Simulation summary

Q: What does GGA-PBEsol give for GaB2N2P in P3m1 (at 4 GPa)?
A: The dilatation ΔV/V is -1.831 %.

Experimentally, HfGeO4 (I41/a) has a volume of 10.34 Å³/atom (diffraction).
Q: What does PW91 give for hafnium germanate in P-4m2?
A: The V/N is 11 Å³/atom.

Q: What does GGA-PBE give for ZrMoCo6 in Pmm2?
A: The magnetic moment is 0.5 μB/atom.

Task: estimate the HSE06 hybrid DFT result for ordered Mg0.5Zn0.5Se in P3m1 (P3m1 atomic arrangement with 25% mixed pairs).
Answer: calculated band gap 2.6 eV

Task: estimate the r2SCAN meta-GGA result for LaIr3Si2 in P6/mmm (at 7.5 GPa).
Answer: average DOS within approximately ±0.2 eV of the Fermi level 0.230 states/eV per atom

Measurements on unstrained CuSe (P63/mmc) find a volume of 19.31 Å³/atom (diffraction).
Q: What does PET-OMat-S (machine-learned potential) give for klockmannite CuSe in P63/mmc (-1.6% biaxial strain in the (0001) plane)?
A: The V/N is 20 Å³/atom.

Task: estimate the GGA-PBEsol result for BaPbTiSnO6 in P42/mmc.
Answer: heat of formation -2.4 eV/atom

Q: What does HSE06@PBE give for ZrSnO4 in P-4m2?
A: The calculated band gap is 3.1 eV.

Q: What does GGA-PBE give for Y2TaAsO8 in Cm (under biaxial strain of -3% in the (100) plane)?
A: The conduction-band effective mass is 1.77 m₀.

Q: What does GFN1-xTB (tight binding) give for wurtzite boron nitride (uniaxial strain ε = +2% along [1-100])?
A: The E_strain is 6.212 meV atom⁻¹ and the uniaxial stress σ (positive in tension) is 16.68 GPa.

Task: estimate the DFT-LDA result for Mn6GaSn in P-6m2 (+1.6% uniaxial strain along [0001]).
Answer: magnetic moment 0.9 μB/atom

Task: estimate the PBE+D2 result for Al2NP in P-6m2.
Answer: calculated band gap 0.3 eV